Calculated properties

Formula  Space group  System  Method  Volume [Å³ per atom]  experiment
HfVF6  Fm-3m, cubic  -  PET-OMat-S (machine-learned potential)  17.5  volume 16.25 Å³/atom (diffraction)
BaNi2Sb2  I4/mmm, tetragonal  -  SevenNet-0 (machine-learned potential)  23.6  -
Ru2Cu3  R-3m, rhombohedral  -  PET-OMat-S (machine-learned potential)  12.9  -
Sc3IrCuNiAl3  P-62m, hexagonal  -  DFT (r2SCAN)  16.8  -
Ta4CoCu3Al4  Amm2, orthorhombic  under 10 GPa  EAM (force field)  14.1  -
ordered NaBr0.5I0.5  P4/mmm, tetragonal  -  r2SCAN0  29.9  -
Cd6S2Se3Te  Cm, monoclinic  (001) biaxial strain, ε = -1.6%  hybrid DFT (HSE06)  28.4  -
Sn2TiO4  P4_2/mbc, tetragonal  (001) biaxial strain, ε = +3%  DFT (PBEsol)  15.9  -
V3W5  Im-3m  -2.4% uniaxial strain along [111]  DFT (r2SCAN)  14.8  -
LaYScAlO6  R3, rhombohedral  uniaxially strained by -1% along [11-20]  DFT (PBEsol)  12.2  -
PtIrGeSi  Pm  +1.5% biaxial strain in the (010) plane  DFT (r2SCAN)  15.5  -
NbPt2  Immm, orthorhombic  -  DFT (r2SCAN)  15.8  volume 15.60 Å³/atom (diffraction)
Hf2TiPd2Ni2Sb4  Pm, monoclinic  under 4 GPa  DFT (PBEsol)  18.1  -
ZnAs2Te  R3m, rhombohedral  (0001) biaxial strain, ε = +1%  r2SCAN+D3(BJ)  25.1  -
ordered NiNbSi1.5Ge0.5  P4mm, tetragonal  -  WC  13.6  -
NbW3S3Se5  P3m1, trigonal  under 2 GPa  rev-vdW-DF2  19.1  -